| crystal | symmetry | system | experiment | method | remark | result |
|---|---|---|---|---|---|---|
| CuAu-ordered In0.5Ga0.5P | - | - | - | PET-OMAD-S (machine-learned potential) | - | volume 22.7 Å³/atom |
| tetragonal AlH4Th2 | I4/mcm | - | - | PBEsol | - | elastic constant C33 212.1 GPa; elastic constant C44 66.85 GPa; Poisson's ratio (Hill average) 0.241; longitudinal speed of sound in a polycrystal 4.637 km/s; transverse speed of sound in a polycrystal 2.708 km/s; elastic Debye temperature 379.0 K |
| hexagonal Ni5Y | P6/mmm | - | - | PBE | - | magnetic moment 0.21 μB/atom |
| cubic Cu2O | Pn-3m | biaxial ε∥ = +1.2%, (111) plane | - | PBEsol | - | lowest optical phonon at the zone centre (negative if imaginary) 59.90 cm⁻¹ |
| tetragonal AsTb | I4/mmm | - | AsTb (Fm-3m): volume = 24.73 Å³/atom (diffraction) | PBE | - | volume 25.3 Å³/atom |
| W2Mo2S3Se5 | Pm | - | - | GFN1-xTB (tight binding) | - | volume 18.5 Å³/atom |
| monoclinic C2TaTi | C2/m | uniaxial strain ε = +2.25% along [001] | - | LDA | - | density of states within about 0.2 eV of the Fermi level 0.299 states/eV per atom |
| L21 FeRu2Si | - | - | - | LDA | doubtful | density of states within about 0.2 eV of the Fermi level 0.896 states/eV per atom |